Y<sub>3</sub>AlO<sub>6</sub> [R3]; PBE0@PBE; calculated direct gap E<sub>g</sub>,dir 7.103 eV
AgFeC<sub>2</sub>O<sub>6</sub> [R-3], -3% strain applied along the [0001] axis; PBE (remark: not the ground state); a-axis length 4.872 angstrom; lattice parameter c 16.17 angstrom; mass per unit volume 4.252 g/cm3; average distance from each atom to its closest neighbor 1.489 angstrom; shortest Fe nearest-neighbour distance 2.048 angstrom; longest Fe bond length in the first coordination shell 2.048 angstrom
Ga<sub>2</sub>InB<sub>3</sub>As<sub>6</sub> [P3m1]; LDA; mean density of states in a window of roughly ±0.4 eV centred on E<sub>F</sub> 0.394 states/eV per atom
rock-salt NaCl [Fm-3m]; PET-MAD-S 1.6 (machine-learned potential) (remark: without LO-TO splitting); maximum zone-center phonon frequency (no LO-TO splitting) 173 cm-1; vs measured: NaCl (Fm-3m): highest zone-centre phonon 164 cm⁻¹ (film, far-infrared transmission)
RuIn3 [P42/mnm], +3% uniaxial strain along [001]; PET-OMAD-S (machine-learned potential); atomic volume 22 Å3/atom
ScAlO<sub>3</sub> [C2/m]; MACE-MPA-0 (machine-learned potential); atomic volume 12 Å3/atom; vs measured: ScAlO3 (Pnma): volume 9.30 Å³/atom (293 K, diffraction)
tetragonal BaTiO3 [P4mm], -4.5% uniaxial strain along [001], other dimensions held; GW (G0W0@LDA); calculated energy gap 3.3 eV; vs measured: unstrained BaTiO3 (P4mm): band gap 3.2 eV
Pt<sub>3</sub>ZnO<sub>6</sub> [Cmmm], under uniaxial strain of +1.5% in the [100] direction, other dimensions fixed; r2SCAN; average distance from each atom to its closest neighbor 2.026 angstrom; shortest O nearest-neighbour distance 1.979 angstrom; longest O bond length in the first coordination shell 2.184 angstrom